| Formula | Symmetry | Case | Theory | Remark | Result | lab value |
|---|---|---|---|---|---|---|
| ordered BaZn0.25Cd0.75OSe | Pm, monoclinic | - | r²SCAN | - | directionally averaged hole effective mass (harmonic mean) 0.488 m_0 | - |
| GaScO3 | Cm, monoclinic | - | HSE06 | - | theoretical largest gap near E_F 4.671 eV; theoretical E_gap (HOMO-LUMO) 4.671 eV | - |
| ordered In0.5Ga0.5P (11-20) surface | P3m1, trigonal | d_slab = 10.0 Å | HSE06@PBE | - | theoretical E_gap 2.07 eV | bulk In0.5Ga0.5P (alloy, F-43m): band gap = 1.9 eV (295 K) |
| Zn3SeTe2 (11-20) surface | P3m1, trigonal | d_slab = 4.3 Å | PBE | - | ionization energy 5.54 eV | - |
| wurtzite HgTe (10-10) surface | P63mc, hexagonal | d_slab = 8.0 Å | MACE-MPA-0 (machine-learned potential) | - | surface formation energy 0.09 J/m^2 | - |
| Al3P2As (11-20) surface | P3m1, trigonal | d_slab = 5.9 Å | RPBE+D3 | doubtful: it includes the strain energy of another functional's geometry | surface formation energy 1.03 J/m^2 | - |
| ordered Co2Si0.5Ge0.5 | Pmc21, orthorhombic | - | PBEsol | - | lattice parameter a 3.716 angstrom; b 7.057 angstrom; lattice parameter c 4.882 angstrom; crystal density 8.728 g/cm^3; nearest-neighbor distance averaged over all atoms 2.306 angstrom; average bond length from Ge to its 10 closest atoms 2.420 angstrom | - |
| ordered YSc0.5In0.5N2 | Cm, monoclinic | - | PBE | - | electron band mass 0.38 m_0 | - |
| AlTi5I2 | I4/mmm, tetragonal | - | PBE+D3(BJ) | - | density of states within about 0.2 eV of the Fermi energy 1.014 states/eV per atom | - |
| ordered Sn0.5Ge0.5S0.5Se0.5 | R3m, rhombohedral | point defect Se(i)×, supercell size: 28 atoms, reference: pure elements | LDA | - | formation enthalpy 2.10 eV | - |
| TlBiSeTe | R3m | (11-20) surface, 8.7 Å film | PBEsol | - | electron affinity χ 3.78 eV | - |
| diamond (C) | - | (111) face, 16.4 Å slab, dangling bonds saturated with H | PBE | doubtful | theoretical E_gap 3.79 eV | bulk C (diamond, Fd-3m): band gap = 5.4 eV (0 K) |